We ran RPA@r2SCAN on CoAl2 [I4/mmm] and found that its ΔE_f is -0.4 eV atom⁻¹.
When Cd₂La₅Sn [I4/mcm, #140] is calculated with PET-OMat-S (machine-learned potential), the ΔE_f is -0.4 eV atom⁻¹.
We ran LDA on Mg3Hg2Se5 [I-4m2] (+1.5% biaxial strain in the (001) plane) and found that its average electron effective mass is 0.09 m0.
When Pd₂S₃ [R3̄, #148] is calculated with PET-OMAD-S (machine-learned potential) (remark: without LO-TO splitting), the highest Γ-point phonon frequency is 334 cm^-1.
When S₃Se₂TeZn₆ [R3m, #160] (applied [0001]–[11̄00] shear of +4.5%) is calculated with r2SCAN, the strain energy is 3.669 meV per atom and the stress in shear is 1.161 GPa.
We ran PBEsol on EuMg5 [F-43m] and found that its V/N is 26 Å³/atom. Measurements on EuMg5 (P63/mmc) find a volume of 28.07 Å³/atom (diffraction).
When HfPt₂S₃Se₃ [P3m1, #156] is calculated with PET-MAD-S 1.6+D3(BJ) (machine-learned potential), the ΔE_f is -0.8 eV atom⁻¹.
When SrCa2PbTe4 [P2/m] is calculated with r2SCAN, the B_0 is 39 GPa.
We ran HSE06 on LuZnPO [R-3m] (-1.2% uniaxial strain along [0001]) and found that its calculated energy gap is 1.9 eV.
When BaSnBi2 [Cmcm] is calculated with HSE06, the calculated energy gap is 0.0 eV.
We ran PET-MAD-S 1.6 (machine-learned potential) on HgZn7S7Se [P3m1] and found that its V/N is 21 Å³/atom.
We ran PBEsol on CsI₃Pb [Cmcm, #63] (+0.8% (001) biaxial strain) and found that its strong-absorption onset (α = 10 μm⁻¹) is 2.564 eV, its reflectance at 589 nm is 22.39 %, its optical constant n at 589 nm is 2.796, its extinction coefficient at 589 nm is 0.002, its optical constant n at 193 nm is 1.824 and its extinction coefficient at 193 nm is 1.218. Experimentally, unstrained CsI3Pb (phase not stated) has a refractive index of 2.46 (at 435 nm).
When MgCdScN [R3m] is calculated with PET-OMAD-S (machine-learned potential), the ΔE_f is -0.2 eV atom⁻¹.
When Co [Cmcm, #63] (magnetic ordering: ferromagnetic) is calculated with HSE06, the DOS near E_F (about ±0.4 eV) is 0.334 states/eV per atom, the spin polarisation in the vicinity of the Fermi level is -39.55 % and the largest single-site spin moment (m_max) is 2.122 μB. Experimentally, Co (phase not stated) has an ordered moment of 1.71 μB (for Co, spin moment, 3d plus 4s, neutron diffraction).
We ran PBEsol on CaCu₂In [R3̄m, #166] and found that its lowest optical-branch frequency at the BZ center (negative for an imaginary mode) is 61.23 cm^-1.
When AlO₆SbSr₂ [Fm3̄m, #225] is calculated with LDA (remark: doubtful: it includes the strain energy of another functional's geometry), the ΔE_f is -2.9 eV atom⁻¹.